Simulation summary

We ran SevenNet-l3i5 (machine-learned potential) on Cr2MoO9 [Cmmm, no. 65] and found that its volume is 14.1 Å³/atom.
When rutile HfO2 is calculated with GGA-PBEsol, the volume is 12.4 Å³/atom. In the lab, HfO2 (P21/c) shows a volume of 11.53 Å³/atom (diffraction).
We ran PET-MAD-S 1.6 (machine-learned potential) on CuSc [Cmcm, no. 63] and found that its volume is 17.7 Å³/atom. When CuSc (Pm-3m) is measured, the volume is 17.26 Å³/atom (diffraction).
When Bi3V3N8 [Pm, no. 6] (-2.4% axial strain in the [100] direction) is calculated with GGA-PBE, the volume is 16.6 Å³/atom.
When WSi2 [Fm-3m] is calculated with GGA-PBEsol, the volume is 16.6 Å³/atom. As measured, WSi2 (I4/mmm) has a volume of 13.48 Å³/atom (diffraction).
When PbSnGe2 [P-4m2, no. 115] is calculated with PET-OMat-S (machine-learned potential), the volume is 31.8 Å³/atom.
We ran GGA-PBE on B20 MnSi [P2_13, no. 198] (+2% equibiaxial strain in (111)) and found that its volume is 11.9 Å³/atom. In the lab, unstrained MnSi (P213) shows a volume of 11.84 Å³/atom (diffraction).
We ran MACE-MPA-0 (machine-learned potential) on AlTaO4 [Cmc2_1, no. 36] (+2.25% equibiaxial strain in (001)) and found that its volume is 12.5 Å³/atom. Experiment gives unstrained AlTaO4 (C2/m) a volume of 11.73 Å³/atom (diffraction).